First-principles data

HSE06 gives tetragonal Ru2CoNiAl4 [P4mm] a formation energy from the elements of -0.73 eV atom⁻¹. r2SCAN predicts that AuCu2GaS4 [I-42m] (+1% biaxial strain in the (001) plane) has an average volume per atom of 19.2 Å³ per atom. MACE-MPA-0 (machine-learned potential) predicts that LiBi2NbO6 [R3] (remark: without LO-TO splitting) has a highest-frequency Γ mode without LO–TO splitting of 677 cm^-1. PBEsol predicts that monoclinic HgMn3S2Te2 [Cm] (lattice parameters set to HgZn3S2Te2 values) has an avg. NN distance rNN of 2.479 angstrom and a Mn-site bond length averaged over the 4 nearest neighbours of 2.481 angstrom. TASK gives Fe2AlB2 MAB phase (+1.8% shear deformation between [100] and [001]) an electronic density of states near the Fermi level (within about 0.2 eV) of 0.222 states/eV per atom, a spin polarisation near the Fermi level of -10.75 % and a max. atomic spin moment ms of 1.745 μ_B. As measured, unstrained Fe2AlB2 (Cmmm) has an ordered moment of 1.19 μB (powder, for Fe, 2 K, saturation magnetization per Fe atom). BLYP predicts that orthorhombic InGaNAs [Pmm2] has an electronic density of states near the Fermi level (within about 0.4 eV) of 0.073 states/eV per atom. MACE-MPA-0 (machine-learned potential) predicts that tetragonal CaNiN (calcium nickel nitride) [P4/mmm] has a Hill shear modulus of 47.84 GPa, an isotropic Young's modulus in the Voigt–Reuss–Hill (VRH) scheme of 122.6 GPa, a C11 of 126.1 GPa, a C12 of 61.08 GPa, a C13 of 19.62 GPa and a C33 of 480.9 GPa. WC predicts that tetragonal Hf2Ir2Co2InPb [P-4m2] has a magnetic moment of 0.38 Bohr magnetons per atom. CAM-B3LYP+SOC gives In4Al3N7 [R3m] (on the lattice of Sc4Al3N7) a calculated minimum direct band gap of 6.168 eV. PBEsol predicts that Pt2GeSi [P4/nmm] has an average volume per atom of 15.0 Å³ per atom. TPSS predicts that rutile VO2 [P42/mnm] (remark: doubtful: it includes the strain energy of another functional's geometry) has a formation energy from the elements of -2.36 eV atom⁻¹. Experiment gives it a formation enthalpy of -713 kJ/mol (tetragonal). r2SCAN predicts that orthorhombic MoPt3 [Pmmm] has a ρ of 18.63 g/cm³, an avg. NN distance rNN of 2.714 angstrom, an a of 2.766 angstrom, a b-axis lattice constant of 3.980 angstrom, a c of 5.516 angstrom and a min. NN distance for Pt of 2.669 angstrom. r2SCAN predicts that YLa3O6 [R-3] has a bulk modulus of 97 GPa. PBE0 gives W3MoO12 [I4mm] a calculated E_gap of 2.13 eV. HSE06 predicts that monoclinic NbMn2Te6 [C2/m] (remark: doubtful: it includes the strain energy of another functional's geometry) has a formation energy from the elements of -0.31 eV atom⁻¹. HSE06 gives Ag2Cu5 [I4/mmm] an average volume per atom of 13.7 Å³ per atom. r2SCAN gives trigonal CdHg2ZnS4 [P3m1] a bulk modulus of 62 GPa. r2SCAN+rVV10 gives SeO2 [P42/mbc] (+6.75% shear strain between [110] and [001]) an E_onset (α = 10 μm⁻¹) of 4.394 eV, a 589 nm reflectivity of 13.40 %, an optical constant n at 589 nm of 2.155, a k (589 nm) of 0.000, an optical constant n at 193 nm of 1.956 and a k (193 nm) of 1.270. Measurements on unstrained SeO2 (P42/mbc) find a refractive index of 1.76 (at 589 nm). r2SCAN gives rhombohedral ordered Si0.2Ge0.8 [R-3m] (pressure: 3 GPa) a calculated E_gap of 0.56 eV. In experiments on Si0.2Ge0.8 (diamond, random alloy, Fd-3m) at ambient pressure, the band gap is 0.85 eV (300 K). HSE06 gives tetragonal HfTiZr4Ga4 [P4/m] an average volume per atom of 19.4 Å³ per atom. HSE06 gives tetragonal Sc2OsPd [P4/mmm] (lattice parameters set to Sc2OsNi values) (remark: doubtful) a mean magnitude of the group velocity on the Fermi surface of 6.145 10⁵ m/s. HSE06 predicts that TaNb2WC4 [R3m] (R3m order with 10% unlike pairs) (remark: doubtful: it includes the strain energy of another functional's geometry) has a formation energy from the elements of -0.46 eV atom⁻¹. r2SCAN predicts that Sc5Sb3S [P63/mcm] has an a of 8.471 angstrom, a c of 6.195 angstrom, a ρ of 5.367 g/cm³ and an avg. NN distance rNN of 2.820 angstrom. MACE-MPA-0 (machine-learned potential) gives orthorhombic Cr2Ir [Cmcm] a lowest Γ-point phonon frequency excluding acoustic modes (imaginary reported as negative) of 61.48 cm^-1. PET-OMat-S (machine-learned potential) gives cubic NiAgAs [F-43m] a formation energy from the elements of 0.07 eV atom⁻¹. PET-MAD-S 1.6 (machine-learned potential) gives kyanite (Al2SiO5) [P-1] (-1% biaxial strain in the (001) plane) (remark: doubtful: a label or description may not fit the structure that was computed) an elastic strain energy of 2.201 meV per atom and a ⟨σ∥⟩ (tension positive) of -3.922 GPa. r2SCAN predicts that tetragonal Ta2Ru4CoNi [P4/mmm] ([001] axis strained uniaxially by -2%) has an avg. transverse strain εT of 0.854 %. PBEsol predicts that trigonal MnIr3Al2 [P-3m1] (pressure: 10 GPa) has a (V − V0)/V0 of -3.598 %. r2SCAN predicts that La5AgS8 [I-4] (+1.6% biaxial strain in the (100) plane, other dimensions held) (remark: doubtful) has a directionally averaged hole effective mass (harmonic mean) of 1.110 m_e. HSE06 gives monoclinic Na2Al2As3 [P21/c] ((010) plane strained biaxially by +2.4%, remaining dimensions unchanged) a calculated E_gap of 1.86 eV. HSE06 predicts that davemaoite (monocalcium silicate) [Pm-3m] ([001] axis strained uniaxially by -4.5%) has a calculated E_gap of 6.10 eV. BLYP gives trigonal Mg3N2 (trimagnesium dinitride) [P-3m1] (under biaxial strain of +1.5% in the (11-20) plane) a calculated E_gap of 1.59 eV. In experiments on unstrained Mg3N2 (anti-bixbyite, Ia-3), the band gap is 2.8 eV.